DFT results

We ran GGA-PBEsol on Ti2ZrHfN4 (Pmmm) (-2.4% biaxial strain in the (100) plane) and found that its longest Hf bond length in the first coordination shell is 2.168 Å and its εzz (z normal to the (100) plane) is 1.558 %. When graphite (C) (P63/mmc) is calculated with r²SCAN+rVV10 (remark: doubtful), the wavenumber of the lowest-lying optical phonon at the Brillouin zone centre (negative if imaginary) is -60.24 1/cm. We ran r2SCAN meta-GGA on Ga3Al3P4As2 (Pmm2) and found that its effective mass of electrons is 0.36 mₑ. When Au2PdAg (F-43m) is calculated with GGA-PBEsol, the formation energy from the elements is -0.05 eV per atom. We ran PBE+U on K3VGe2O7 (P63/mmc) and found that its highest spin magnetic moment among all atomic sites is 1.880 μB. When AgGa3 (Cmmm) is calculated with SevenNet-l3i5 (machine-learned potential) (remark: doubtful: it relaxed to a cell whose proportions differ from the given one's by over 8%), the wavenumber of the lowest-lying optical phonon at the Brillouin zone centre (negative if imaginary) is -26.31 1/cm. When CuKO (C2/c) (at 2.5 GPa) is calculated with GGA-PBEsol, the computed smallest valence-to-conduction band gap at the same k-point is 1.534 eV. We ran PET-MAD-S 1.6 (machine-learned potential) on Ti3ZrN4 (Cmmm) and found that its V/N is 10.2 Å3/atom. We ran GGA-PBEsol on ZrPbO3 (Pbam) and found that its V/N is 14.1 Å3/atom. Experiment gives ZrPbO3 (Pbam) a volume of 14.27 Å³/atom (100 K, diffraction). When Co3FeEuC (P6/mmm) is calculated with PBE+U, the V/N is 12.7 Å3/atom. We ran r2SCAN meta-GGA on AlSc2N3 (P-3m1) (+1.6% uniaxial strain along [0001]) and found that its energy relative to the unstrained structure is 3.684 meV atom⁻¹ and its uniaxial stress (tension positive) is 7.597 GPa. When Ga2TeSe (P3m1) (+1.6% biaxial strain in the (0001) plane, other dimensions held) is calculated with r²SCAN+D3(BJ), the computed band gap is 0.49 eV. In the lab, GaTe0.5Se0.5 (alloy, monoclinic, C2/m) shows a band gap of 1.8 eV (nanostructure, photoluminescence). When Ni2Co2WSi7 (R3m) (-0.5% biaxial strain in the (0001) plane) is calculated with GGA-PBEsol, the εzz (z normal to the (0001) plane) is 0.389 %. When a 2D slab of GaIn5Te6 is calculated with HSE06@PBE, the computed smallest valence-to-conduction band gap at the same k-point is 2.038 eV. When bcc Fe is calculated with GGA-PBE, the V/N is 11.5 Å3/atom. In experiments on Fe (Im-3m), the volume is 11.84 Å³/atom (diffraction). We ran GGA-PBEsol on Ta5ZrC6 (P-3m1) and found that its formation energy from the elements is -0.73 eV per atom. We ran MACE-MPA-0 (machine-learned potential) on CSiO4 (C2221) and found that its Voigt–Reuss–Hill shear modulus is 61.81 GPa and its Hill-averaged Young's modulus is 134.0 GPa. We ran r²SCAN+rVV10 on AlGa5P6 (P3m1) and found that its directional harmonic mean hole mass ⟨1/mh*⟩⁻¹ is 0.303 mₑ. We ran r2SCAN meta-GGA on VInBa2O6 (P4/mmm) and found that its V/N is 13.6 Å3/atom. We ran r2SCAN meta-GGA on AlCuNb2 (Pmmm) (+0.5% biaxial strain in the (001) plane) and found that its N(E) within ~0.2 eV of EF is 0.602 states/eV per atom, its energy relative to the unstrained structure is 0.722 meV atom⁻¹ and its mean in-plane stress (negative in compression) is 1.353 GPa. When ZnMg2O3 (Immm) (+3% biaxial strain in the (001) plane) is calculated with GGA-PBEsol, the wavenumber of the lowest-lying optical phonon at the Brillouin zone centre (negative if imaginary) is 154.5 1/cm, the mean clamped-ion dielectric constant is 3.890 and the n_avg (long-wavelength limit, mean over directions) is 1.972. When rock-salt BaTe (Fm-3m) is calculated with r2SCAN meta-GGA, the mean clamped-ion dielectric constant is 5.306, the n_avg (long-wavelength limit, mean over directions) is 2.303 and the birefringence Δn (ne − no) is 0.000. In experiments on it, the electronic permittivity is 5.66 (rock-salt) and the refractive index is 2.44 (cubic, at 589 nm, 298 K). When WVSSe3 (P3m1) (on the lattice of TaWSSe3) is calculated with PBE+D3(BJ), the average nearest-neighbor distance ⟨dNN⟩ is 2.483 Å and the V-site bond length averaged over the 6 nearest neighbours is 2.491 Å. When h-BN (P63/mmc) (+3% uniaxial strain along [0001], other dimensions held) is calculated with r²SCAN+rVV10, the average nearest-neighbor distance ⟨dNN⟩ is 1.444 Å, the distance from boron to the closest atom in its first coordination shell is 1.444 Å and the longest B bond length in the first coordination shell is 1.444 Å. When FeS (P4/nmm) is calculated with DFT-LDA, the formation energy from the elements is -0.75 eV per atom. Experimentally, FeS (α, P-62c) has a formation enthalpy of -23.9 kcal/mol, or -0.518 eV/atom (298 K). When Pt2GeSi (P21/m) (-0.5% biaxial strain in the (001) plane) is calculated with DFT-LDA, the N(E) within ~0.2 eV of EF is 0.250 states/eV per atom. When MoWGe2Si2 (Amm2) (+3% biaxial strain in the (001) plane, other dimensions held) is calculated with r2SCAN meta-GGA, the average nearest-neighbor distance ⟨dNN⟩ is 2.623 Å, the distance from germanium to the closest atom in its first coordination shell is 2.601 Å and the longest Ge bond length in the first coordination shell is 2.759 Å. When 2H-AlCuO2 (at 10 GPa) is calculated with GGA-PBEsol, the V/N is 9.4 Å3/atom. As measured, AlCuO2 (P63/mmc) at ambient pressure has a volume of 9.99 Å³/atom (diffraction). When zinc-blende GeC (-2.25% biaxial strain in the (110) plane, other dimensions held) is calculated with DFT-LDA, the computed band gap is 1.34 eV. We ran DFT-LDA on PbSiGe2 (P3m1) (-1.5% uniaxial strain along [0001]) and found that its N(E) within ~0.2 eV of EF is 0.120 states/eV per atom. We ran PBE0@PBE on KLuF4 (R-3m) and found that its computed band gap is 10.35 eV. When Ga2AlAsSb2 (P3m1) (+1% biaxial strain in the (0001) plane) is calculated with DFT-LDA, the V/N is 26.5 Å3/atom.